Within PBEsol, La4SnPb3O4 (I4mm) is found to have an incompressibility of 63 GPa.

Within PBEsol, Sc6In4AlGa (I4/mmm) is found to have an incompressibility of 76 GPa.

Within PET-MAD-S 1.6 (machine-learned potential), LiCu3TiS4 (P-43m) is found to have an incompressibility of 55 GPa.

Co2FeAl (P4/mmm) was studied in HSE06, where its incompressibility equals 146 GPa.

Within PET-OMat-S (machine-learned potential), TiTa4Mo (C2/m) is found to have an incompressibility of 178 GPa.

Ce3FeN (Pm-3m) was studied in MACE-MPA-0 (machine-learned potential) (remark: not the ground state), where its incompressibility equals 67 GPa.

Within PET-MAD-S 1.6 (machine-learned potential), Rb4BeP2 (R-3m) is found to have an incompressibility of 17 GPa.

Li2PdGa (F-43m) was studied in PBEsol, where its incompressibility equals 77 GPa.

CsNa2SbS4 (I-42m) was studied in PBEsol, where its incompressibility equals 21 GPa.

Within SevenNet-0+D3(BJ) (machine-learned potential), Rb2AuF (R-3m) is found to have an incompressibility of 22 GPa.

Ti6CSb (R-3) was studied in PBEsol, where its incompressibility equals 132 GPa.

ZnHfN2 (I-42d) was studied in PBEsol, where its incompressibility equals 153 GPa.

Within PBEsol, Y2Ru2Zn (Immm) is found to have an incompressibility of 115 GPa.

hafnium titanate (I41/amd) was studied in r2SCAN, where its incompressibility equals 215 GPa. In the lab, HfTiO4 (columbite-type (alpha-PbO2), disordered cations, Pbcn) shows a bulk modulus of 147 GPa (ceramic, 300 K, high-pressure x-ray diffraction).

yttrium indate (Pnma) was studied in SevenNet-0 (machine-learned potential), where its incompressibility equals 139 GPa.

wurtzite InN (P63mc) was studied in PET-OMAD-S (machine-learned potential), where its incompressibility equals 129 GPa. When it is measured, the bulk modulus is 144 GPa (wurtzite, X-ray diffraction).